Computed values

| formula | space group | system | method | remark | result | experimental value |
|---|---|---|---|---|---|---|
| B2 YRh | - | - | r2SCAN | - | λe-ph 0.104; electronic mean free path at T = 300 K 25.67 nm | - |
| InTe | Fm-3m | at 2 GPa | r2SCAN | - | λe-ph 0.656; electronic mean free path at T = 300 K 6.674 nm | InTe (cubic rocksalt, Fm-3m) at ambient pressure: electron–phonon coupling constant = 0.63 (by McMillan's formula, specific heat with McMillan formula) |
| NaTl-type LiGa | - | - | PBEsol | doubtful | λe-ph 0.296; electronic mean free path at T = 300 K 24.27 nm | - |
| tantalum rhenium molybdenum phosphide TaReMoP3 | P-6, no. 174 | - | r2SCAN | doubtful | λe-ph 0.336 | - |
| cubic Laves phase LaRh2 | - | - | PBEsol | - | λe-ph 0.305; electronic mean free path at T = 300 K 6.749 nm | - |
| zirconium sulfide ZrS | P4/nmm, no. 129 | sheared by +4.5% between the [100] and [001] axes | PBEsol | - | λe-ph 1.219; electronic mean free path at T = 300 K 2.886 nm | - |
| B19 WIr | - | biaxial ε∥ = +1.5%, (001) plane | PBEsol | - | λe-ph 0.460; electronic mean free path at T = 300 K 7.989 nm | - |
| B2 RuAl | Pm-3m | -1.6% uniaxial strain along [110] | PBEsol | - | λe-ph 0.366; electronic mean free path at T = 300 K 8.913 nm | - |
| AlB2-type TaB2 | P6/mmm | -1.2% uniaxial strain along [11-20] | PBEsol | - | λe-ph 0.849; electronic mean free path at T = 300 K 6.687 nm | - |
| LuLi intermetallic | Pm-3m, no. 221 | - | PBEsol | - | λe-ph 0.317; electronic mean free path at T = 300 K 4.934 nm | - |
| Pt | - | - | r2SCAN | - | λe-ph 0.703; electronic mean free path at T = 300 K 5.018 nm | electron–phonon coupling constant = 0.6 (empirical, from tunnelling, Tc and specific heat) |
| B2 HfRu | Pm-3m, no. 221 | - | r2SCAN | - | λe-ph 0.105; electronic mean free path at T = 300 K 51.97 nm | - |